Tc2NiO8 (space group P2_13); r2SCAN+U (remark: the magnetic order is undecided); net moment: 0.0 μB per atom
(0001)-oriented PdTeS surface (space group P3m1), sites: 1; RPA, on RPBE's structures; adsorption energy of O in the RPA: 1.68 eV; adsorption energy of OH in the RPA: 0.94 eV; adsorption energy of O less that of OH in the RPA: 0.74 eV
BiCa2SbO6 (space group R3); r²SCAN; energy of formation: -2.3 eV per atom
In6Zr9N13 (space group P-3m1); r²SCAN; shear modulus: 57 GPa; Young's modulus: 148 GPa
AlMoSi (space group I4mm); r²SCAN; energy of formation: -0.3 eV per atom
VGaZn2N4 (space group Pbca), gap: HSE06; the Bethe-Salpeter equation (on r2SCAN's bands, from HSE06's gap); photon energy of the first bright exciton (counted from HSE06's gap): 2.88 eV
Al2BeMgLiPTe4 (space group P2_1); r²SCAN; shear modulus: 23 GPa; Young's modulus: 60 GPa
ThSiO4 (space group I4_1/a); r²SCAN; volume: 12 Å³ per atom [measured: ThSiO4 (I41/amd): volume = 13.39 Å³/atom (diffraction)]
OsP4 (space group P-1); r2SCAN+rVV10; energy of formation: -0.2 eV per atom
L10 ZnPd (space group P4/mmm), neutral vacant Zn site (Va_Zn); r2SCAN+rVV10; change of the net moment by a vacancy: 0.00 μB
CrGaMn2S4 (space group P-3m1); HSE06; calculated least direct gap: 1.70 eV
NbNi6IrPt3ZnAl8 (space group Imm2), (1110) surface; r²SCAN (remark: on the NbNi3IrPtZnAl4 side of (1 1 10), C next to Nb, H to Ir and Nb); barrier to splitting gaseous CH4 in r2SCAN: 0.35 eV; barrier to splitting adsorbed CH4 in r2SCAN: 0.66 eV; transition-state energy for splitting CH4 in r2SCAN: 0.35 eV